Computed values

C, two-dimensional structure, in-plane strain: +1.2%, biaxial
functional: PBE
strain energy: 9.526 meV atom⁻¹
mean in-plane 2D stress (positive = tensile): 4.692 N/m

BaHfSe₂ (#160)
functional: MACE-MPA-0 (machine-learned potential)
lowest ω_opt(Γ) (< 0 if imaginary): 34.90 cm-1

K₄CdAs₂ (#166), constrained to the K₄ZnAs₂ lattice
functional: PET-MAD-S 1.6 (machine-learned potential)
K0: 20 GPa

Li₃ZnSn (#160)
functional: PBE
calculated band gap Eg: 0.00 eV

InGaO3 (Cm), -3% uniaxial strain along [010]
functional: PBEsol
remark: doubtful
reciprocal of the direction-averaged inverse hole effective mass: 1.880 m₀

wurtzite CdO, biaxial ε∥ = -1%, (0001) plane
functional: PBEsol
lowest ω_opt(Γ) (< 0 if imaginary): 51.01 cm-1

ordered Mg₀.₄Zn₀.₆O (#44)
functional: r2SCAN
effective mass of electrons: 0.28 m₀

Ba₂ZrTiO₆ (#123), uniaxially strained by +1% along [001]
functional: r2SCAN
remark: doubtful
effective mass of electrons: 0.75 m₀

zincblende GaN, biaxial ε∥ = +3%, (110) plane
functional: PBEsol
effective mass of electrons: 0.13 m₀
experiment: unstrained GaN (zincblende, F-43m): electron mass = 0.15 m_e

KNaVF₆ (#216)
functional: PBEsol
V/N: 15.4 Å^3/atom

MgZnO2 (P4/mmm), +1% uniaxial strain along [100]
functional: PBE
strain energy: 0.713 meV atom⁻¹
uniaxial stress (tension positive): 2.221 GPa

ordered Mg₀.₅Cd₀.₅S (#166)
functional: PBEsol
calculated lowest direct band-gap energy E_dir: 1.513 eV

InGaPSb (#25)
functional: PBE
a-axis length: 4.253 angstrom
b-axis lattice constant: 4.313 angstrom
c lattice constant: 6.130 angstrom
ρ: 4.981 g/cc
average nearest-neighbor distance: 2.559 angstrom

Ca₂AuN (#225), P = 10 GPa
functional: r2SCAN
reciprocal of the direction-averaged inverse hole effective mass: 0.238 m₀

MnFeCo₂ (#123)
functional: PBE
net magnetization: 2.24 Bohr magnetons per atom

Ti₂Pd₂AlP (#160)
functional: LDA
formation energy per atom: -0.67 eV/atom

ordered Sn₀.₁₂₅Si₀.₃₇₅Ge₀.₅ (#121), shear strain of +3.6% between the [001] and [110] directions
functional: PBEsol
lowest ω_opt(Γ) (< 0 if imaginary): 75.18 cm-1

ErFe₆In₆ (#71)
functional: PBE
V/N: 17.4 Å^3/atom

MoMnO4 (Cmmm)
functional: PET-OMat-S (machine-learned potential)
V/N: 11.5 Å^3/atom
experiment: MoMnO4 (C2/m): volume = 14.23 Å³/atom (diffraction)

SnGeSi8C10 (R3m)
functional: PBEsol
ρ: 4.043 g/cc
average nearest-neighbor distance: 1.896 angstrom
a-axis length: 3.142 angstrom
c lattice constant: 77.27 angstrom
average nearest-neighbor distance at the 4-coordinate Ge site: 1.955 angstrom

wurtzite CdS, P = 3 GPa
functional: HSE06@PBE
calculated lowest direct band-gap energy E_dir: 2.130 eV
experiment: CdS (P63mc) at ambient pressure: band gap = 2.42 eV

cubic PbMoO₃, P = 2 GPa
functional: r2SCAN
average DOS within approximately ±0.2 eV of the Fermi level: 0.394 states/eV per atom

ZrSi (#194)
functional: vdW-DF-cx
V/N: 24.2 Å^3/atom
experiment: ZrSi (Cmcm): volume = 17.49 Å³/atom (diffraction)

Cs₂NbPAs (#71)
functional: SevenNet-l3i5 (machine-learned potential)
remark: doubtful: it relaxed to a cell whose proportions differ from the given one's by over 8%; without LO-TO splitting
highest phonon wavenumber at q = 0 (without LO–TO splitting): 266 cm-1